Computed values

Compound	Symmetry	Case	Theory	Remark	Result	lab value
NbWO₄	Pm, no. 6	-	LDA	doubtful: it includes the strain energy of another functional's geometry	formation energy referenced to the R3m phases of NbO₂ and WO₂ -9.640 meV/atom	-
Y4CNO2	I4/mmm	-	r2SCAN	-	volume 14.7 Å³/atom	-
Sr₃Se₂Te	P3̄m1, no. 164	-	LDA	-	C13 32.92 GPa; C33 72.21 GPa; C44 39.07 GPa; polycrystalline Poisson's ratio ν (Hill average) 0.243; longitudinal sound speed in the polycrystalline material 4.118 km/s; polycrystalline transverse sound velocity 2.401 km/s	-
hcp In	P63/mmc	-	PET-MAD-S 1.6 (machine-learned potential)	-	volume 26.1 Å³/atom	In (I4/mmm): volume = 26.14 Å³/atom (diffraction)
LiNi₃	Pm3̄m, no. 221	-	PBEsol+SOC	-	magnetization M 0.35 μB per atom	-
CuInSe2	P3m1	-	PBEsol	-	softest optical mode frequency at q = 0 (negative if unstable) 32.27 cm^-1; isotropic average of the lattice thermal conductivity tensor at 300 K 4.768 W/mK; 300 K lattice thermal conductivity (LTC) transverse to the c axis 5.511 W/mK; mean κ_lat of the monoisotopic crystal at T = 300 K 4.802 W/mK	CuInSe2 (I-42d): thermal conductivity = 0.086 W/(cm K) (273 K); CuInSe2 (chalcopyrite, I-42d): thermal conductivity = 3.7 W/(m K) (300 K)
beta-Ga2O3	C2/m	+2.4% biaxial strain in the (100) plane, other dimensions held	r2SCAN	-	static dielectric constant κ 12.0	unstrained Ga2O3 (C2/m): static permittivity = 10 (approximate)
CsRbLi₂Te₂	P4mm, no. 99	-	PBEsol	-	θD^el 162.0 K	-
Cs₂InAs	Amm2, no. 38	-	r2SCAN	-	volume 44.3 Å³/atom	-
Ga₃Al₃P₄Sb₂	Pmm2, no. 25	-	PET-MAD-S 1.6 (machine-learned potential)	without LO-TO splitting	maximum zone-center phonon frequency (no LO-TO splitting) 432 cm^-1	-
rock-salt ScN	Fm-3m	+1.5% uniaxial strain along [111]	LDA	-	softest optical mode frequency at q = 0 (negative if unstable) 304.7 cm^-1	-
Na₂Li₂SSe	P4mm, no. 99	-	RS-DDH	-	calculated bandgap 4.33 eV	-